CaCo₂O₄ (calcium cobalt oxide) (Fd3̄m)
functional: PET-OMat-S (machine-learned potential)
average volume per atom: 11.0 A^3/atom

B4N3P (P-6m2)
functional: r²SCAN+D3(BJ)
average volume per atom: 10.7 A^3/atom

NdGa3 (Pm-3m)
functional: PET-OMat-S (machine-learned potential)
average volume per atom: 21.4 A^3/atom

CrP (P63/mmc)
functional: DFT (LDA)
average volume per atom: 11.7 A^3/atom
experimental value: CrP (Pnma): volume = 12.47 Å³/atom (diffraction)